Simulation summary

At the GGA-PBE level, LuF3 (P-3m1) shows a V/N of 14.4 Å^3/atom.
According to PET-OMAD-S (machine-learned potential), 15R-ZnS has a V/N of 19.2 Å^3/atom. In the lab, ZnS (R3m) shows a volume of 19.85 Å³/atom (15-layer polytype, diffraction).
At the LDA level, Ni2AlSb (Pmn21) shows a V/N of 14.0 Å^3/atom.
At the PBE+D3(BJ) level, Sr2SnBiP2 (P4mm) shows a V/N of 29.2 Å^3/atom.
According to MEAM (force field), beta-Co has a V/N of 11.1 Å^3/atom. Experimentally, it has a volume of 11.17 Å³/atom (diffraction).
At the revPBE level, InTaO4 (Cmcm) shows a V/N of 15.7 Å^3/atom. In experiments on InTaO4 (P2/c), the volume is 11.98 Å³/atom (diffraction).
At the GGA-PBE level, HfVO4 (Cmmm) shows a V/N of 11.4 Å^3/atom.
At the LDA level, SnSb2Te4 (R-3m) shows a V/N of 31.2 Å^3/atom. As measured, it has a volume of 31.94 Å³/atom (diffraction).
According to GGA-PBEsol, TiAs (P6_3/mmc) has a V/N of 16.8 Å^3/atom.
According to GGA-PBE, In4BrCl3 (Cm) has a V/N of 32.1 Å^3/atom.
According to GGA-PBE, TaW (Pm-3m) has a V/N of 17.1 Å^3/atom.
According to EAM (force field), AgAl (R-3m) (remark: doubtful: it relaxed to a cell whose proportions differ from the given one's by over 8%) has a V/N of 16.6 Å^3/atom.
According to GGA-PBE, BaSrZr2O6 (Cmcm) has a V/N of 14.7 Å^3/atom.
At the MACE-MPA-0 (machine-learned potential) level, ZnO (P42/mnm) shows a V/N of 13.0 Å^3/atom. Experimentally, ZnO (P63mc) has a volume of 11.90 Å³/atom (293 K, diffraction).
At the GGA-PBEsol level, Y3LuNi4Sb4 (P-43m) shows a V/N of 20.3 Å^3/atom.
At the PET-OMat-S (machine-learned potential) level, Fe2PtNi (Pmmm) shows a V/N of 12.7 Å^3/atom.